Simulation summary

MACE-MPA-0 (machine-learned potential) predicts that GeMn₂Se₄ in Cmmm, No. 65 (remark: not the ground state; without LO-TO splitting) has a highest-frequency Γ mode without LO–TO splitting of 219 cm⁻¹.
vdW-DF gives AsAuSr₂ in Fm-3m, No. 225 (remark: without LO-TO splitting) a highest-frequency Γ mode without LO–TO splitting of 124 cm⁻¹.
As measured, BaSi2 (orthorhombic, Pnma) has a highest zone-centre phonon of 486 cm⁻¹ (film, Raman microscopy). GGA-PBEsol gives trigonal barium disilicide (remark: without LO-TO splitting) a highest-frequency Γ mode without LO–TO splitting of 415 cm⁻¹.
PET-MAD-S 1.6 (machine-learned potential) predicts that BaH₆IrLi in F-43m, No. 216 (remark: without LO-TO splitting) has a highest-frequency Γ mode without LO–TO splitting of 2017 cm⁻¹.
r²SCAN+D3(BJ) gives Cl₆LiRbSn in P312, No. 149 (1 GPa) (remark: without LO-TO splitting) a highest-frequency Γ mode without LO–TO splitting of 334 cm⁻¹.
GGA-PBEsol gives AgBaSiZn₂ in I4mm, No. 107 (remark: without LO-TO splitting) a highest-frequency Γ mode without LO–TO splitting of 256 cm⁻¹.
In the lab, Gd2O3 (Ia-3) shows a highest zone-centre phonon of 569 cm⁻¹ (powder, Raman). rigid-ion Morse (force field) gives hexagonal gadolinium oxide in P-3m1, No. 164 (remark: without LO-TO splitting) a highest-frequency Γ mode without LO–TO splitting of 496 cm⁻¹.
r²SCAN gives LaYV2O8 in I-4 (-3% biaxial strain in the (100) plane) (remark: without LO-TO splitting) a highest-frequency Γ mode without LO–TO splitting of 867 cm⁻¹.
GGA-PBEsol predicts that I₂LiTl in Cmcm, No. 63 (remark: without LO-TO splitting) has a highest-frequency Γ mode without LO–TO splitting of 316 cm⁻¹.
Measurements on ZrO2 (monoclinic, P21/c) find a highest zone-centre phonon of 757 cm⁻¹ (highest Raman-active mode, Raman spectroscopy). DFT-LDA predicts that anatase-type zirconia (remark: without LO-TO splitting) has a highest-frequency Γ mode without LO–TO splitting of 633 cm⁻¹.
r²SCAN predicts that ordered In₀.₂₅Ga₀.₇₅As₀.₅Sb₀.₂₅P₀.₂₅ in Pm, No. 6 (remark: without LO-TO splitting) has a highest-frequency Γ mode without LO–TO splitting of 323 cm⁻¹.
r²SCAN predicts that AgAlTi in P6₃/mmc, No. 194 (remark: without LO-TO splitting) has a highest-frequency Γ mode without LO–TO splitting of 311 cm⁻¹.